ordered Sc0.5Al0.5N (R-3m)
functional: GGA-PBE
theoretical E_gap: 0.80 eV

cesium tin trichloride (R3m)
functional: HSE06
theoretical lowest direct bandgap: 1.70 eV
lab value: CsSnCl3 (cubic perovskite, Pm-3m): band gap = 2.83 eV (powder, 300 K, UV-visible diffuse reflectance)

Cs3Al2S4Br (C2/m)
functional: GGA-PBE
V/N: 37.7 A^3/atom

NaScPb (Pnma)
functional: HSE06
theoretical E_gap: 0.86 eV

sodium lutetium double tungstate (P2)
functional: r²SCAN
optical dielectric constant calculated with r2SCAN: 4.13

delafossite cuprous ferrite
functional: r²SCAN
mass density: 5.55 g/cm^3
formation energy with respect to competing phases: 30 meV/atom
cohesive energy (E_coh): 4.78 eV per atom
lab value: density = 5.41 g/cm³ (delafossite)

LiAlPoTe (I2_12_12_1)
functional: HSEsol
theoretical E_gap: 2.59 eV

CuBO2 (R-3m)
functional: r²SCAN
theoretical E_gap: 1.82 eV

Lu4Ga2O (I4/mmm)
functional: r²SCAN
shear modulus of elasticity: 61.3 GPa
tensile modulus: 149 GPa

TaPt2 (Cmcm)
functional: GGA-PBE
incompressibility: 244 GPa

lithium zinc thiophosphate (I4_1)
functional: r²SCAN
incompressibility: 32 GPa

Li4IrO4 (I4/m)
functional: r²SCAN
theoretical E_gap: 1.25 eV

Li4UZrN4 (P2/m)
functional: r²SCAN
mass density: 6.30 g/cm^3
formation energy with respect to competing phases: 24 meV/atom
cohesive energy (E_coh): 4.86 eV per atom
density of states at the Fermi level: 0.21 per eV per atom

NiZrWO6 (P312)
functional: r²SCAN+U
magnetic moment: 0.00 μ_B/atom

EuHfO3 (I4/mcm)
functional: r²SCAN+U, with Eu²⁺ and U = 5 eV
bottom of the unoccupied 4f states (r2SCAN+U): 12.8 eV
energy position of the topmost occupied 4f state from r²SCAN+U: 2.0 eV

LaB2N3 (Cm)
functional: the RPA on formation and cohesion (on PBEsol's orbitals)
ACFDT-RPA formation energy: -1.27 eV per atom

Li2Ni3GeO6 (P2/m)
functional: r²SCAN+U
highest magnetic moment on any atom: 1.67 μB
saturation magnetic polarisation J_s: 0.00 T
energetic preference for ferromagnetism over the lowest-lying alternative ordering: -105.4 meV per magnetic atom

Ba8SiAs4Te4 (F-43m)
functional: r²SCAN+rVV10
mass density: 4.94 g/cm^3
formation energy with respect to competing phases: 125 meV/atom
cohesive energy (E_coh): 4.16 eV per atom

Ag2HgO2 (P43212)
functional: GGA-PBE
formation energy from the elements: -0.19 eV per atom

CoSbO4 (F222)
functional: r²SCAN+U
formation energy from the elements: -1.35 eV per atom

La2PtH4O2 (Cmce)
functional: r²SCAN
V/N: 12.5 A^3/atom

ordered Sr0.5Ca0.5PSe3 (P-1)
functional: HSEsol
theoretical E_gap: 3.14 eV

FePd6C (R-3)
functional: r²SCAN
highest magnetic moment on any atom: 3.54 μB
saturation magnetic polarisation J_s: 0.39 T
spin polarization ratio at the Fermi energy (absolute value): 20 %
energetic preference for ferromagnetism over the lowest-lying alternative ordering: 87 meV per magnetic atom

Ba2Al6S11 (P1)
functional: HSEsol
theoretical lowest direct bandgap: 3.70 eV
mass density: 3.02 g/cm^3
formation energy with respect to competing phases: 48 meV/atom

Cs2NaTiCl6 (Fm-3m)
functional: GGA-PBE
formation energy from the elements: -1.89 eV per atom

NaLaCdF6 (P3)
functional: HSE06
V/N: 13.3 A^3/atom

K2PbCoO4 (C2)
functional: r²SCAN
highest magnetic moment on any atom: 2.90 μB
saturation magnetic polarisation J_s: 0.00 T
energetic preference for ferromagnetism over the lowest-lying alternative ordering: -30 meV per magnetic atom

TlCuMn2Te4 (Imm2)
functional: r²SCAN+rVV10
highest magnetic moment on any atom: 4.22 μB
saturation magnetic polarisation J_s: 0.46 T
spin polarization ratio at the Fermi energy (absolute value): 72 %
energetic preference for ferromagnetism over the lowest-lying alternative ordering: 14 meV per magnetic atom

Cs2CaOsH6 (Fm-3m)
functional: r²SCAN
mass density: 5.49 g/cm^3
cohesive energy (E_coh): 2.76 eV per atom

YPd2Si (Pnma)
functional: GGA-PBE
formation energy from the elements: -0.99 eV per atom

Lu3O4Cl (Cm)
functional: r²SCAN
magnetic moment: 0.00 μ_B/atom

Li5(CN2)N (P3m1), no spin
functional: r²SCAN
formation energy from the elements: -0.59 eV per atom